Crystal & Space group & observed & Theory & Atomic volume [Å3/atom] \\
\hline
ZnTe & Cmcm, orthorhombic & ZnTe (F-43m): volume 28.08 Å³/atom (diffraction) & r2SCAN+rVV10 & 24.3 \\
LaNi$_{2}$Rh$_{3}$H$_{6}$ & P3m1, trigonal & - & r²SCAN & 9.5 \\
LaMg$_{2}$Pd & Cmcm, orthorhombic & - & r²SCAN & 23.8 \\
Pb$_{2}$WO$_{4}$F$_{2}$ & Aea2, orthorhombic & - & r²SCAN & 14.8 \\
HfGePo & P4/nmm & - & rev-vdW-DF2 & 24.5 \\
GaPN$_{2}$ & Cc, monoclinic & - & HSE & 12.5 \\
GaGeSe & R-3m & - & r2SCAN+rVV10 & 24.1 \\
CaYTl$_{2}$ & Fm-3m, cubic & - & r²SCAN & 27.8 \\